crystal & symmetry & case & observed & functional & result \\
\hline
Al$_2$MnO$_4$ spinel & - & - & bulk modulus 200 GPa (single crystal, Brillouin scattering) & r2SCAN+U+rVV10 & bulk modulus 202 GPa \\
monoclinic AlLiSb$_2$Se$_2$Sr$_3$ & P2/m & (113) surface & - & r2SCAN+rVV10 & ionisation energy 3.97 eV \\
monoclinic CsO$_6$Rh$_3$ & C2/m & - & - & DFT (r2SCAN) & density 5.28 g/cm3; decomposition energy ΔE$_d$ (compound minus competing phases) 28 meV per atom; cohesive energy 4.50 eV atom⁻¹; Fermi-level density of states 0.75 per eV per atom \\
TcIn₂₆P₂₆Se & F4̄3m & - & - & r2SCAN+rVV10 & ΔE$_f$ -0.32 eV atom⁻¹ \\